Computed values

Calculations on RuTi2 (space group I4/mmm) with LDA (remark: doubtful: it includes the strain energy of another functional's geometry) yield a formation energy of -0.51 eV/atom.
With LDA, we obtain for K2HgPbO4 (space group P2/m) (remark: doubtful: it includes the strain energy of another functional's geometry) a formation energy of -1.30 eV/atom.
Calculations on Cd2HgS3 (space group P6_3mc) with HSE06 yield a formation energy of -0.61 eV/atom.
With r2SCAN, we obtain for CaSF (space group C2/m) a formation energy of -2.90 eV/atom.
Calculations on Zr3TiIn2C2 (space group P3m1) with r2SCAN yield a formation energy of -0.83 eV/atom.
With PBEsol, we obtain for Pb5SSe2Te2 (space group R3m) a formation energy of -0.47 eV/atom.
Calculations on ZrRuRhGa (space group F-43m) with SevenNet-l3i5 (machine-learned potential) yield a formation energy of -0.73 eV/atom.
With HSE06, we obtain for AgInTe2 (space group R3m) a formation energy of -0.35 eV/atom. When AgInTe2 (I-42d) is measured, the formation enthalpy is -115.1 kJ/mol (powder, 298 K, solid-state EMF at 420-489 K).
With r2SCAN+SOC, we obtain for In2Ga3As2Sb3 (space group R3m) a formation energy of -0.26 eV/atom.
With r2SCAN, we obtain for InAl4N5 (space group Imm2) a formation energy of -1.27 eV/atom.
Calculations on Sn2InN (space group R3m) with MS-B86bl yield a formation energy of 0.34 eV/atom.
With LDA, we obtain for SrNiSiN (space group P4/nmm) (remark: doubtful: it includes the strain energy of another functional's geometry) a formation energy of -0.98 eV/atom.